When a 2D sheet of BN is calculated with PBE0@PBE, the theoretical direct band gap is 6.849 eV. We ran revPBE+D3(BJ) on rutile GeO2 in No. 136 ((100) biaxial strain, ε = -1%) and found that its theoretical direct band gap is 1.750 eV. As measured, unstrained GeO2 (rutile, P42/mnm) has a band gap of 4.68 eV. When LiBaLaTeO6 in F-43m (at 4 GPa) is calculated with PBE, the theoretical direct band gap is 3.243 eV. When SiGe7 in No. 25 ((001) biaxial strain, ε = -0.5%) is calculated with mBJ, the theoretical direct band gap is 0.426 eV. When rhombohedral BiFeO3 in R3c (at 10 GPa) is calculated with PBEsol, the theoretical direct band gap is 0.845 eV. When HfRbCsF6 in No. 156 is calculated with PBE, the theoretical direct band gap is 7.479 eV. When YGaO3 in No. 167 (lattice parameters set to GaInO3 values) is calculated with HSE06@PBE, the theoretical direct band gap is 5.722 eV. We ran GW (G0W0@PBEsol) on GaSc2N3 in No. 139 and found that its theoretical direct band gap is 1.556 eV. We ran HSE06@PBE on AlGa5P3As3 in No. 8 (-1% [100] uniaxial strain) and found that its theoretical direct band gap is 1.837 eV. When zircon ThGeO4 (-2% [100] uniaxial strain) is calculated with HSE06, the theoretical direct band gap is 5.929 eV. We ran PBE0 on TaInS2Se2 in No. 6 ((100) biaxial strain, ε = +0.5%) and found that its theoretical direct band gap is 1.522 eV. When Mg2OsH6 in Fm-3m (+2% biaxial strain in the (111) plane) is calculated with PW91, the theoretical direct band gap is 3.307 eV. We ran GW (G0W0@PBE) on LiCaP in P-62m (+2% biaxial strain in the (0001) plane, other dimensions held) and found that its theoretical direct band gap is 2.569 eV. We ran HSE06@PBE on a 2D sheet of In2Sb2STe5 and found that its theoretical direct band gap is 1.129 eV. We ran PBE on zinc-blende CdS in No. 216 ((111) biaxial strain, ε = +0.75%) and found that its theoretical direct band gap is 0.989 eV. Experiment gives unstrained CdS (sphalerite, F-43m) a band gap of 2.42 eV (298 K). We ran HSE06@PBE on SnGeS2 in No. 31 and found that its theoretical direct band gap is 1.601 eV. When beta-MoSi2 in P6222 is calculated with GLLB-SC, the theoretical direct band gap is 0.727 eV. When Hf3ZrO8 in Amm2 (+1.6% biaxial strain in the (100) plane) is calculated with PBE0@PBE, the theoretical direct band gap is 7.180 eV. We ran GW (G0W0@PBE) on cubic PbCsBr3 in No. 221 and found that its theoretical direct band gap is 2.722 eV. We ran HSE06@PBE on Ga2InB3N6 in No. 156 (P = 1.5 GPa) and found that its theoretical direct band gap is 1.684 eV. When Pb4S3Se in No. 65 ((001) biaxial strain, ε = +3%) is calculated with HSE06, the theoretical direct band gap is 1.005 eV. When stishovite (SiO2) (-2.4% [110] uniaxial strain) is calculated with HSE06@PBE, the theoretical direct band gap is 7.723 eV. In experiments on unstrained SiO2 (P42/mnm), the optical gap is 8.75 eV (single crystal, 290 K, optical absorption threshold). When B3 ZnO is calculated with HSE06@PBE, the theoretical direct band gap is 2.540 eV. As measured, ZnO (F-43m) has a band gap of 3.27 eV (zinc blende). When tetragonal BiOI in No. 129 ((001) biaxial strain, ε = -0.8%) is calculated with WC, the theoretical direct band gap is 1.864 eV. In the lab, unstrained BiOI (P4/nmm) shows a smallest direct gap of 1.94 eV (298 K, optical absorption).